Formula  Symmetry  Case  Method  Remark  Result  experimental value
molybdenum(IV) selenide  -  free-standing 2D crystal, under an in-plane biaxial strain of -0.5%  RPBE  -  electron affinity 3.82 eV  -
Co3NiSb3As5  Pm  -  DFT (PBE)  -  density of states within about 0.4 eV of the Fermi level 0.393 states/eV per atom  -
ordered Ba₀.₅Sr₀.₅Ti₀.₅Zr₀.₅O₃  F4̄3m  -  hybrid DFT (HSE06)  -  calculated band gap 3.89 eV  -
VMnNaF₆  P4₂nm  (001) biaxial strain, ε∥ = +1%, ε⊥ = 0  DFT (LDA)  -  net magnetic moment 0.78 μB per atom  -
LaCsCl₄  R3̄m  under 3 GPa  DFT (PBEsol)  without LO-TO splitting  highest zone-center phonon frequency 263 cm⁻¹  -
scandium(II) iodide  Fm3̄m  -  PET-OMat-S (machine-learned potential)  -  formation energy -0.91 eV per atom  -
Al₃V₄Ta  I4/mcm  -  DFT (PBE)  -  net magnetic moment 0.00 μB per atom  -
GaAs  P63/mmc  on the lattice of AlAs  DFT (PBEsol)  -  mean distance to the nearest neighbour 2.621 Å; mean distance from the Ga site to its 6 nearest neighbours 2.621 Å  -
PAsO₄  Pnma  -  DFT (LDA)  -  volume 11.5 Å³ per atom  volume 12.71 Å³/atom (diffraction)
MoSi₃O₈  P4̄m2  under 12 GPa  DFT (PBE)  -  density of states within about 0.4 eV of the Fermi level 0.188 states/eV per atom; spin polarisation near the Fermi level -10.66 %; largest spin moment on one atom 0.270 μB  -
AuCuMg2Si2  F222  -  MACE-MPA-0 (machine-learned potential)  -  formation energy -0.02 eV per atom  -
SnSSe  -  sheet  hybrid DFT (HSE06)  -  calculated band gap 1.55 eV  -